Calculated properties

GFN1-xTB (tight binding) predicts that B$_6$N$_5$P [Pmm2, no. 25] has a V/N of 6.8 Å3/atom. r2SCAN meta-GGA predicts that BePb$_2$Zn$_2$Te$_5$ [R3m, no. 160] (remark: without LO-TO splitting) has a highest Γ-point phonon frequency of 406 cm-1. GFN1-xTB (tight binding) gives Si$_5$C [P3m1, no. 156] (4 GPa) (remark: without LO-TO splitting) a highest Γ-point phonon frequency of 660 cm-1. PET-MAD-S 1.6 (machine-learned potential) gives Zn$_4$STe$_3$ [I$\bar{4}$2m, no. 121] a formation energy from the elements of -0.67 eV per atom. DFT (PBEsol) gives V3C2Si [P63/mmc] (on the lattice of Ti3C2Si) a density of states within about 0.4 eV of the Fermi energy of 0.841 states/eV per atom. r2SCAN meta-GGA gives TaNbSn [I4mm, no. 107] a formation energy from the elements of -0.11 eV per atom. DFT (PBEsol) gives Ti$_2$IrAg [P4/mmm, no. 123] a density of states within about 0.2 eV of the Fermi energy of 0.989 states/eV per atom, a mean carrier speed at the Fermi energy of 2.981 10⁵ m/s, an elastic constant C$_{11}$ of 306.9 GPa, an elastic constant C$_{12}$ of 97.24 GPa, an elastic constant C$_{13}$ of 151.1 GPa and an elastic constant C$_{33}$ of 272.4 GPa. optPBE-vdW predicts that Pt$_2$AuAl [P4/mmm, no. 123] (at the lattice parameters of Pt$_2$CuAl) (remark: without LO-TO splitting) has a highest Γ-point phonon frequency of 245 cm-1. HSE06 hybrid DFT gives TaGeSe$_2$ [P$\bar{6}$m2, no. 187] a calculated band gap E$_g$ of 0.00 eV. vdW-DF3-opt2 gives CaLaCoCu [C2, no. 5] a density of states within about 0.4 eV of the Fermi energy of 0.758 states/eV per atom. rVV10 predicts that VHfS3Se [P3m1] has a density of states within about 0.2 eV of the Fermi energy of 0.305 states/eV per atom, a near-E$_F$ spin polarization of 87.99 %, a VRH shear modulus G of 23.83 GPa, an isotropic Young's modulus in the Voigt–Reuss–Hill (VRH) scheme of 59.60 GPa, an elastic constant C$_{11}$ of 121.4 GPa and an elastic constant C$_{12}$ of 35.08 GPa. LDA+U predicts that VF2Cl2 [P2/c] (at 4.5 GPa) has a magnetization M of 0.20 μB per atom. PET-OMat-S (machine-learned potential) gives Hg$_2$Mg$_3$S$_2$Te$_3$ [R3m, no. 160] an elastic constant C$_{44}$ of 9.72 GPa, a Hill-averaged Poisson ratio of 0.356, a longitudinal acoustic velocity (polycrystalline average) of 3.327 km/s, a polycrystalline transverse sound velocity of 1.571 km/s and a θ$_D$ from the mean sound velocity of 167.7 K. r2SCAN+SOC gives Sc$_2$NbAlC [P4/mmm, no. 123] a formation energy from the elements of -0.57 eV per atom. r2SCAN meta-GGA predicts that Cs$_3$Br$_2$Cl [Cmcm, no. 63] has a hole effective mass (harmonic mean over directions) of 1.981 m_e, an ω$_{max}$(Γ) of the simulation cell of 111.7 cm-1 and a formation energy referenced to the P63/mmc phases of CsCl and CsBr of 3.186 meV/atom. r2SCAN+rVV10 gives FrRhF$_6$ [R$\bar{3}$, no. 148] a formation energy from the elements of -2.09 eV per atom. PET-OMat-S (machine-learned potential) predicts that D03 Fe$_3$Ga (6 GPa) (remark: without LO-TO splitting) has a highest Γ-point phonon frequency of 296 cm-1. vdW-DF-cx gives Ta$_3$NbTe$_8$ [R$\bar{3}$m, no. 166] a density of states within about 0.4 eV of the Fermi energy of 0.602 states/eV per atom. HSE06 hybrid DFT predicts that Ti6GaAs2 [P-62m] has a min. optical phonon freq. at Γ (imag. as negative) of 125.4 cm-1. HSE06 hybrid DFT gives hexagonal FeGe [P6/mmm, no. 191] (-3.6% strain applied along the [1$\bar{1}$00] axis) a density of states within about 0.2 eV of the Fermi energy of 0.301 states/eV per atom, a near-E$_F$ spin polarization of -6.88 %, a largest local spin magnetic moment μ$_{spin}$ of 2.890 Bohr magnetons, a strain energy of 12.92 meV/atom and a uniaxial stress σ (positive in tension) of -7.516 GPa. When unstrained FeGe (B35-type hexagonal kagome (CoSn type), P6/mmm) is measured, the ordered moment is 1.5 μB (single crystal, for Fe, neutron scattering). PET-MAD-S 1.6 (machine-learned potential) predicts that Mg$_2$HgPb [Fm$\bar{3}$m, no. 225] has a formation energy from the elements of -0.10 eV per atom. DFT (PBEsol) gives Ta$_3$VC$_4$ [Pm$\bar{3}$m, no. 221] a formation energy from the elements of -0.61 eV per atom. DFT (PBEsol) predicts that RhPdCu$_6$ [P4/mmm, no. 123] (at the lattice parameters of RhNiCu$_6$) has a phonon-limited basal-plane resistivity at room temperature of 6.302 μΩ-cm, a 300 K lattice-scattering resistivity along c of 5.652 μΩ-cm, an electron-phonon interaction constant lambda of 0.177 and a mean free path l$_e$ of conduction electrons at room temperature of 16.23 nm. HSE06+D3(BJ) gives TiMoS$_2$Te$_2$ [P3m1, no. 156] (remark: without LO-TO splitting) a highest Γ-point phonon frequency of 435 cm-1. MACE-MPA-0+D3(BJ) (machine-learned potential) gives Cs$_2$PbZn$_2$S$_4$ [C2/m, no. 12] a bulk modulus B$_0$ of 28 GPa. r2SCAN meta-GGA gives AlPt [P4/mmm, no. 123] a V/N of 14.4 Å3/atom. r2SCAN meta-GGA gives WNi$_3$ [P6$_3$/mmc, no. 194] a density of states within about 0.2 eV of the Fermi energy of 0.895 states/eV per atom and a ΔE (vs. I4/mmm phase) of 50.07 meV/atom. DFT-LDA predicts that Sc$_2$InN$_3$ [P2$_1$/m, no. 11] (remark: doubtful: it includes the strain energy of another functional's geometry) has a formation energy from the elements of -1.53 eV per atom. r2SCAN meta-GGA predicts that Ba$_2$CdTeO$_6$ [R$\bar{3}$, no. 148] (remark: without LO-TO splitting) has a highest Γ-point phonon frequency of 726 cm-1. As measured, Ba2CdTeO6 (Fm-3m) has a highest zone-centre phonon of 745 cm⁻¹ (powder, Raman). HSE06 hybrid DFT gives cubic KTaO$_3$ ([001]–[110] shear strain: +1.8%) a calculated E$_g$^dir of 4.094 eV. Measurements on unstrained KTaO3 (Pm-3m) find a smallest direct gap of 4.35 eV (single crystal, spectroscopic ellipsometry). HSE06 hybrid DFT gives ferroelectric orthorhombic HfO$_2$ (remark: without LO-TO splitting) a highest Γ-point phonon frequency of 745 cm-1. In experiments on HfO2 (P21/c), the highest zone-centre phonon is 773 cm⁻¹ (Raman scattering). r2SCAN meta-GGA predicts that α-PbO2-type GeO$_2$ (-1.5% (001) biaxial strain) has a longest O–neighbour distance in the first coordination sphere of 1.910 angstrom and an ε$_⊥$ (normal to the (001) plane) of 1.062 %.